First-principles data

formula	space group	system	theory	remark	result
Ba2Ge2C3	C2/m	-	DFT (PBEsol)	-	compression modulus 63 GPa
orthorhombic K2HgCd2Te4	Ibam, #72	(0 0 1) surface	r2SCAN meta-GGA	may be polar	surface energy γ 0.6 J m⁻²
Ti5N2	C2/c	(100) surface	r2SCAN meta-GGA	-	surface energy γ 2.4 J m⁻²
orthorhombic BaHfTe3	Pnma, #62	-	r2SCAN meta-GGA	-	net magnetization 0.0 μ_B/atom
tetragonal KInTe2	P-4m2, #115	-	HSE06 hybrid DFT	-	computed smallest valence-to-conduction band separation at the same k-point 1.44 eV
trigonal YZnAsS	P3m1, #156	-	HSE06 hybrid DFT	-	computed band gap 1.7 eV
monoclinic CuPt2O3	P2/m, #10	-	r2SCAN meta-GGA	the magnetic order is undecided	maximum on-site magnetic moment 0.43 Bohr magnetons; magnetization 0.10 T; absolute DOS spin polarization at EF 56 %; energy by which FM order is favored over the best competing order 0.0 meV per magnetic atom
tetragonal ordered Mg0.2Cd0.8S	I-4, #82	-	a hybrid's calculation of manganese's light (HSE06 ΔSCF on r2SCAN+U's structure, scaled to measurement)	-	Mn²⁺ photoluminescence (PL) energy 2.16 eV